## cesium silver bismuth chloride double perovskite in No. 225
G0W0 with the Bethe-Salpeter equation (from r2SCAN) results
remark: estimated for the indirect exciton, with the direct one at 3.86 eV
calculated optical energy gap from BSE on top of G0W0: 2.75 eV
expt.: optical gap 2.61 eV (UV-vis absorption)

## Cs2NbO2N in No. 62
G0W0 with the Bethe-Salpeter equation (from r2SCAN) results
calculated optical energy gap from BSE on top of G0W0: 3.37 eV
energy of the lowest-lying direct excitonic state at the G₀W₀+BSE level: 3.37 eV
calculated electron–hole binding energy counted in the optical gap E_opt: 0.94 eV

## Ba2BiScO6 in Fm-3m
G0W0 with the Bethe-Salpeter equation (from r2SCAN) results
calculated optical energy gap from BSE on top of G0W0: 3.41 eV
energy of the lowest-lying direct excitonic state at the G₀W₀+BSE level: 3.41 eV
calculated electron–hole binding energy counted in the optical gap E_opt: 0.42 eV